First-principles data

| formula | symmetry | case | lab value | theory | remark | result |
|---|---|---|---|---|---|---|
| YSc2N3 | #139 | ε_biax = +1.6% in the (001) plane | - | DFT-PBEsol | - | lowest optical phonon frequency at Γ (imaginary shown as negative) 121.7 1/cm |
| Co3Pd | #44 | ε_biax = -1.2% in the (010) plane | - | MEAM (force field) | - | strain energy per atom 5.379 meV per atom; mean in-plane normal stress in the tension-positive convention -6.031 GPa |
| GaAlAsSb | Pmm2 | - | - | PW91 | doubtful: the gap is so narrow that the bands may be crossed or inverted | computed band gap 0.11 eV |
| HfTaMoSi6 | #3 | - | - | DFT-PBEsol | - | N(E) within ~0.2 eV of EF 0.287 states/eV per atom |
| Li8Fe3Pt3Si2 | #155 | - | - | DFT-PBE | - | cell parameter a 6.992 angstrom; c 15.77 angstrom |
| ScY2AlO6 | P-6m2 | - | - | DFT-PBE | - | computed lowest direct bandgap 3.137 eV |
| Co2NiRuSi8 | #25 | - | - | AM05 | doubtful: it includes the strain energy of another functional's geometry | formation enthalpy -0.52 eV atom⁻¹ |
| WP2 | #36 | ε_biax = -1% in the (100) plane | unstrained WP2 (Cmc21): volume 14.64 Å³/atom (diffraction) | DFT-PBE | - | mean atomic volume 14.7 Å³/atom |
| Sn2CSi | #11 | - | - | optB86b-vdW | - | N(E) within ~0.2 eV of EF 0.083 states/eV per atom |
| Mg2Zn3O5 | R3m | at 1.5 GPa | - | DFT-PBEsol | - | mean atomic volume 11.7 Å³/atom |
| Nb4CN3 | #166 | - | - | DFT-PBEsol | - | mean atomic volume 10.7 Å³/atom |
| PTaC2 | R3m | - | - | PBE+D3(BJ) | - | formation enthalpy 0.33 eV atom⁻¹ |
| In2O3 | #62 | - | In2O3 (cubic, Ia-3): band gap 2.8 eV (direct) | HSE06@PBE | - | computed lowest direct bandgap 1.526 eV |
| CoNi | R-3m | - | CoNi (Fm-3m): ordered moment 1.8 μB (for Co, neutron diffraction) | DFT (LDA) | - | N(E) within ~0.2 eV of EF 1.094 states/eV per atom; average Fermi velocity 3.378 10⁵ m/s; spin polarization near EF -69.27 %; highest spin moment of any atom 1.587 μ_B |
| Ni2ZnCu | #225 | - | - | DFT-PBEsol | - | formation enthalpy -0.13 eV atom⁻¹ |
| ordered WTiSe0.5S0.5Te3 | #6 | ε_biax = -0.75% in the (001) plane | - | rev-vdW-DF2 | - | longest Te bond length in the first coordination shell 2.808 angstrom; strain component in the direction normal to (001) 0.488 % |
| NaV2O5 | Pmmn | - | optical gap 0.9 eV (single crystal, 300 K, ellipsometry) | DFT-HSE06 | - | computed band gap 1.18 eV |
| zinc-blende SiC | - | ε_biax = -3% in the (111) plane | unstrained SiC (3C, F-43m): smallest direct gap 6.0 eV (298 K) | PBE+D3 | - | computed lowest direct bandgap 4.312 eV |
| Cu2AuAg | #25 | ε_biax = -0.5% in the (001) plane | - | DFT-PBEsol | - | longest Ag bond length in the first coordination shell 2.784 angstrom; strain component in the direction normal to (001) 0.547 % |
| Ge2Sc2S2Te3 | Cm | - | - | DFT-PBE | - | mean atomic volume 26.5 Å³/atom |
| ordered Cd0.5Zn0.5O | #156 | ε_biax = +2% in the (0001) plane | - | PET-OMat-S (machine-learned potential) | - | mean atomic volume 14.9 Å³/atom |
| laitakarite (Bi4Se3) | R-3m | +1% biaxial strain in the (11-20) plane | - | PET-OMat-S+D3(BJ) (machine-learned potential) | - | strain energy per atom 1.102 meV per atom; mean in-plane normal stress in the tension-positive convention 0.593 GPa |
| GeC | - | sheet, +1.6% uniaxial strain along a shortest lattice vector, other dimensions held | - | DFT-PBEsol | - | electron affinity χ 2.90 eV |
| B2 CoAl | Pm-3m | - | Debye temperature 630 K (calorimetric, adiabatic low-temperature calorimetry) | PW91 | - | θD from the mean sound velocity 611.6 K |